Calculated properties

PBE+D3(BJ) run on AlB₅N₃P₃ (C2) finished: direction-averaged hole mass mh (harmonic mean) = 0.543 m₀
PBE0 run on cubic AsB (F4̄3m) finished: computed Eg = 2.60 eV; vs experiment: band gap 1.82 eV (cubic (zinc blende), single crystal, 300 K, UV-visible absorption)
r2SCAN+D3(BJ) run on Al₄As₃In₃P₄ (R3m) finished: direction-averaged hole mass mh (harmonic mean) = 0.279 m₀
PBE0 run on Ge₂O₅Sc₂ (P3̄m1) finished: computed Eg = 2.14 eV